DFT results

1T-SnSSe, 2D form, 1 layer thick
functional: HSE06@PBE
theoretical min. direct gap: 2.169 eV

YSi2TaO8 (I-4m2)
functional: RPBE
theoretical largest energy gap near the Fermi level: 3.554 eV
theoretical E<sub>LUMO</sub> − E<sub>HOMO</sub>: 3.554 eV

D022 vanadium trialuminide
functional: r2SCAN
formation energy: -0.3 eV/atom
measured: formation enthalpy = -111 kJ/mol (at 298 K, by calorimetry)

In<sub>6</sub>PAs<sub>4</sub>Sb (Pm), neutral In vacancy (next to 2 As and 2 P), 24-atom supercell, elemental reference states
functional: SCAN
remark: doubtful: it includes the strain energy of another functional's geometry
energy of formation: 3.8 eV

SnGeBi<sub>4</sub>Te<sub>8</sub> (C2/m), 2D form, 1 layer thick
functional: HSE06@PBE
theoretical min. direct gap: 1.285 eV

Zn<sub>2</sub>SSe (R3m), Li substitutional on Zn (next to 3 S and 1 Se), site fraction 1/14
functional: PBEsol
lattice parameter a: 3.875 Å
unit-cell edge length c: 19.18 Å
average bond length at the dopant site (4 nearest neighbors): 2.418 Å
relative change in volume per atom: -0.072 %

In<sub>5</sub>P<sub>3</sub>As<sub>2</sub> (Cm), neutral P vacancy (site 2 of 3), periodic cell with 30 atoms
functional: HSE06+D3(BJ)
remark: doubtful
total spin magnetic moment of the cell: 1 μB

NbTiCa<sub>2</sub>O<sub>6</sub> (P4/mmm)
functional: MACE-MPA-0 (machine-learned potential)
atomic volume: 13 Å^3/atom

NiPtSi<sub>2</sub> (Pmc2<sub>1</sub>), (010) facet, 17.3 Å thick film
functional: AM05
electronic density of states near the Fermi level (within about 0.2 eV): 0.422 states/eV per atom

Cd<sub>2</sub>Li<sub>4</sub>SiGeO<sub>8</sub> (Pm)
functional: MACE-MPA-0 (machine-learned potential)
bulk modulus B<sub>0</sub>: 80 GPa

ZnNi<sub>4</sub>Zr (F-43m), neutral Zr vacancy, periodic cell with 24 atoms
functional: PBEsol
mean outward NN displacement Δr around the defect: -0.065 Å
maximum host-atom displacement Δr<sub>max</sub>: 0.330 Å

SnCdCu<sub>2</sub>Te<sub>4</sub> (Fmm2)
functional: PBEsol
atomic volume: 30 Å^3/atom